Calculated properties

M-YTaO4 in C2/c by PBEsol → Voigt–Reuss–Hill shear modulus 77.70 GPa, Hill Young's modulus E_H 201.3 GPa, Poisson's ratio (Voigt–Reuss–Hill average) 0.295, longitudinal sound speed in the polycrystalline material 5.918 km s⁻¹, isotropic aggregate V_S 3.189 km s⁻¹, Debye temperature from elastic constants 461.7 K [measured: YTaO4 (P2/c): Young's modulus 182 GPa (film, nanoindentation)]